First-principles data

CrB (Cmcm, #63), +1.6% biaxial strain in the (001) plane; PBEsol; mean atomic volume: 8.3 Å³ per atom; vs experiment: unstrained CrB (Cmcm): volume = 8.55 Å³/atom (diffraction)
Na2Zn2CSe (P4mm, #99), +2.4% uniaxial strain along [001], other dimensions held; RPBE+D3; direction-averaged hole mass mh (harmonic mean): 0.815 mₑ
Cd2Cl3Br (P3m1, #156); LDA; direction-averaged hole mass mh (harmonic mean): 1.024 mₑ; Voigt–Reuss–Hill shear modulus: 13.23 GPa; polycrystalline Young's modulus (Hill): 34.60 GPa; elastic tensor component C11: 64.40 GPa; elastic tensor component C12: 25.49 GPa
CdRuPSb (R3m, #160), on the lattice of CdRuPAs; PBE; average nearest-neighbor distance ⟨dNN⟩: 2.355 Å; average first-shell bond length around the Sb site: 2.518 Å
NiCuBC (Amm2, #38); PET-OMat-S (machine-learned potential); mean atomic volume: 8.6 Å³ per atom
NaAgHgTe2 (P-4m2, #115); PBE+D3(BJ); mean atomic volume: 29.9 Å³ per atom
BiMn2ScO6 (R3, #146), -0.8% biaxial strain in the (0001) plane; PBE; lattice parameter a: 5.353 Å; c-axis length: 14.32 Å; ρ: 6.449 g/cc; average nearest-neighbor distance ⟨dNN⟩: 2.039 Å; smallest first-neighbour distance of bismuth: 2.360 Å; longest Bi bond length in the first coordination shell: 2.417 Å
NaLiC2 (Imm2, #44), +1% biaxial strain in the (010) plane; PET-OMAD-S (machine-learned potential) (remark: without LO-TO splitting); maximum zone-center phonon frequency (no LO-TO splitting): 1870 1/cm